Experimentally, unstrained CdSe (hexagonal, P63mc) has a density of 5.67 g/cm³. Experimentally, unstrained CdSe (wurtzite, P63mc) has a = 4.3, c = 7.002 Å.
Q: What does DFT (PBEsol) give for cadmoselite (CdSe) (+1% uniaxial strain along [0001])?
A: The length of lattice vector a is 4.282 Å, the lattice parameter c is 7.082 Å, the density is 5.651 g/cm^3, the average nearest-neighbor distance ⟨dNN⟩ is 2.631 Å, the minimum first-shell coordination distance d_min of Cd is 2.631 Å and the longest Cd–neighbour distance in the first coordination sphere is 2.641 Å.

Task: estimate the DFT (PBEsol) result for ordered Ta₀.₂₅Nb₀.₇₅Co₃ in Pmm2, no. 25 (-3.6% uniaxial strain along [010]).
Answer: length of lattice vector a 4.133 Å, cell length b 4.923 Å, lattice parameter c 8.962 Å, density 10.63 g/cm^3, average nearest-neighbor distance ⟨dNN⟩ 2.406 Å and minimum first-shell coordination distance d_min of Ta 2.465 Å

Task: estimate the DFT (PBEsol) result for Al4PAs3 in R3m.
Answer: length of lattice vector a 3.980 Å, lattice parameter c 38.99 Å, density 3.388 g/cm^3, average nearest-neighbor distance ⟨dNN⟩ 2.423 Å, minimum first-shell coordination distance d_min of Al 2.372 Å and longest Al–neighbour distance in the first coordination sphere 2.459 Å

Task: estimate the r²SCAN+D3(BJ) result for HfSn3S8 in C2/m (+1.5% biaxial strain in the (100) plane).
Answer: length of lattice vector a 13.33 Å, cell length b 3.700 Å, lattice parameter c 12.88 Å, density 4.690 g/cm^3, average nearest-neighbor distance ⟨dNN⟩ 2.568 Å and minimum first-shell coordination distance d_min of S 2.553 Å

Task: estimate the DFT (r2SCAN) result for ordered Ge₀.₅Sn₀.₅S₀.₅Te₀.₅ in P4/mmm, no. 123 (at 3 GPa).
Answer: length of lattice vector a 4.077 Å, lattice parameter c 5.929 Å, density 5.912 g/cm^3, average nearest-neighbor distance ⟨dNN⟩ 2.883 Å, minimum first-shell coordination distance d_min of Te 2.883 Å and longest Te–neighbour distance in the first coordination sphere 2.965 Å

Task: estimate the DFT (PBE) result for TaVO₄ in Cmmm, no. 65.
Answer: length of lattice vector a 6.617 Å, cell length b 6.742 Å, lattice parameter c 3.036 Å, density 7.255 g/cm^3, average nearest-neighbor distance ⟨dNN⟩ 2.003 Å and minimum first-shell coordination distance d_min of V 2.007 Å

Q: What does DFT (PBEsol) give for Pb2ZrTiO6 in I4mm?
A: The length of lattice vector a is 5.669 Å, the lattice parameter c is 8.297 Å, the density is 8.090 g/cm^3 and the average nearest-neighbor distance ⟨dNN⟩ is 2.051 Å.

Q: What does PBE+U give for Cd₂Rh₂NdGd in Pnma, no. 62?
A: The length of lattice vector a is 7.558 Å, the cell length b is 4.079 Å and the lattice parameter c is 17.22 Å.

Q: What does DFT (PBE) give for ordered Sn₀.₂₅Si₀.₂₅Ge₀.₅ in R-3m, no. 166?
A: The length of lattice vector a is 4.148 Å, the lattice parameter c is 41.65 Å, the density is 4.688 g/cm^3, the average nearest-neighbor distance ⟨dNN⟩ is 2.522 Å, the minimum first-shell coordination distance d_min of Ge is 2.444 Å and the longest Ge–neighbour distance in the first coordination sphere is 2.675 Å.

Task: estimate the PBE+D3(BJ) result for ReMo₂WS₈ in P-6m2, no. 187 (+1.2% biaxial strain in the (0001) plane).
Answer: length of lattice vector a 3.184 Å, lattice parameter c 23.88 Å, density 6.481 g/cm^3, average nearest-neighbor distance ⟨dNN⟩ 2.406 Å, minimum first-shell coordination distance d_min of Mo 2.408 Å and longest Mo–neighbour distance in the first coordination sphere 2.409 Å

Task: estimate the PBE+D3(BJ) result for Sn2WMoS8 in Pmm2 (-1.5% uniaxial strain along [100]).
Answer: length of lattice vector a 3.316 Å, cell length b 10.52 Å, lattice parameter c 6.647 Å, density 5.539 g/cm^3, average nearest-neighbor distance ⟨dNN⟩ 2.430 Å and minimum first-shell coordination distance d_min of Mo 2.367 Å

Task: estimate the DFT (PBE) result for ordered Hf₀.₆Zr₀.₄N in C2/m, no. 12 (-0.8% uniaxial strain along [001]).
Answer: length of lattice vector a 10.14 Å, cell length b 4.565 Å, lattice parameter c 7.145 Å, density 11.09 g/cm^3, average nearest-neighbor distance ⟨dNN⟩ 2.252 Å and minimum first-shell coordination distance d_min of Hf 2.235 Å

Task: estimate the DFT (r2SCAN) result for ordered LiBr₀.₅Cl₀.₅ in P4/mmm, no. 123.
Answer: length of lattice vector a 3.740 Å, lattice parameter c 5.271 Å, density 2.910 g/cm^3 and average nearest-neighbor distance ⟨dNN⟩ 2.635 Å

In the lab, HgS (P3221) shows a = 4.16, c = 9.54 Å (cinnabar) and a density of 8.187 g/cm³ (α (cinnabar)).
Task: estimate the PBE+D3(BJ) result for α-HgS.
Answer: length of lattice vector a 4.159 Å, lattice parameter c 9.496 Å, density 8.146 g/cm^3, average nearest-neighbor distance ⟨dNN⟩ 2.400 Å and smallest separation between any mercury atom and another atom 2.400 Å

Task: estimate the DFT (PBE) result for Cu6In3Al2GaO12 in P-31m (+1% biaxial strain in the (0001) plane).
Answer: length of lattice vector a 5.477 Å, lattice parameter c 11.59 Å, density 5.745 g/cm^3, average nearest-neighbor distance ⟨dNN⟩ 1.921 Å, minimum first-shell coordination distance d_min of Al 2.017 Å and longest Al–neighbour distance in the first coordination sphere 2.017 Å

As measured, unstrained SiO2 (hexagonal quartz-like) has a density of 2.65 g/cm³.
Task: estimate the DFT (PBEsol) result for SiO₂ in Ima2, no. 46 (+0.75% biaxial strain in the (100) plane).
Answer: length of lattice vector a 9.813 Å, cell length b 8.634 Å, lattice parameter c 5.161 Å, density 1.825 g/cm^3, average nearest-neighbor distance ⟨dNN⟩ 1.614 Å and minimum first-shell coordination distance d_min of O 1.608 Å

Measurements on Mo6BaS8 (R-3) find a = 9.31, c = 11.7 Å (rhombohedral, hexagonal axes).
Task: estimate the DFT (PBEsol) result for Chevrel-phase Mo₆BaS₈.
Answer: length of lattice vector a 9.156 Å, lattice parameter c 11.73 Å, density 5.672 g/cm^3, average nearest-neighbor distance ⟨dNN⟩ 2.432 Å, minimum first-shell coordination distance d_min of S 2.366 Å and longest S–neighbour distance in the first coordination sphere 2.560 Å

Task: estimate the DFT (PBEsol) result for MgCaOS in R3m, no. 160.
Answer: length of lattice vector a 3.519 Å, lattice parameter c 17.32 Å, density 3.017 g/cm^3, average nearest-neighbor distance ⟨dNN⟩ 2.411 Å, minimum first-shell coordination distance d_min of Mg 2.387 Å and longest Mg–neighbour distance in the first coordination sphere 2.487 Å

Task: estimate the DFT (PBE) result for Ti₂BiLiO₆ in P4/mmm, no. 123.
Answer: length of lattice vector a 3.873 Å, lattice parameter c 7.829 Å, density 5.764 g/cm^3 and average nearest-neighbor distance ⟨dNN⟩ 2.087 Å

Task: estimate the DFT (PBEsol) result for SiGe in Pmma (-3% biaxial strain in the (010) plane).
Answer: length of lattice vector a 3.810 Å, cell length b 4.013 Å, lattice parameter c 5.381 Å, density 4.066 g/cm^3, average nearest-neighbor distance ⟨dNN⟩ 2.356 Å and minimum first-shell coordination distance d_min of Ge 2.389 Å

Task: estimate the DFT (PBEsol) result for Ni₇Fe in Cmmm, no. 65 (+2.4% uniaxial strain along [001]).
Answer: length of lattice vector a 4.919 Å, cell length b 6.834 Å, lattice parameter c 5.033 Å, density 9.161 g/cm^3, average nearest-neighbor distance ⟨dNN⟩ 2.452 Å and minimum first-shell coordination distance d_min of Fe 2.454 Å

Q: What does DFT (PBE) give for Cr₁₇Nd₂B₃ in R-3m, no. 166?
A: The length of lattice vector a is 8.918 Å and the lattice parameter c is 12.61 Å.

Measurements on Pt2MoSi3 (Pmc21) find a = 3.484, b = 9.151, c = 5.482 Å (293 K, diffraction, on the paper's own axes).
Q: What does DFT (PBEsol) give for Pt₂MoSi₃ in Pmc2₁, no. 26 (-0.5% uniaxial strain along [001])?
A: The length of lattice vector a is 3.493 Å, the cell length b is 9.143 Å, the lattice parameter c is 5.436 Å, the density is 10.91 g/cm^3, the average nearest-neighbor distance ⟨dNN⟩ is 2.431 Å and the minimum first-shell coordination distance d_min of Mo is 2.517 Å.

Task: estimate the DFT (PBEsol) result for Sn₂Ag₃Li₃ in Pmm2, no. 25 (-2% biaxial strain in the (001) plane).
Answer: length of lattice vector a 4.602 Å, cell length b 5.848 Å, lattice parameter c 5.054 Å, density 7.103 g/cm^3, average nearest-neighbor distance ⟨dNN⟩ 2.817 Å and minimum first-shell coordination distance d_min of Li 2.800 Å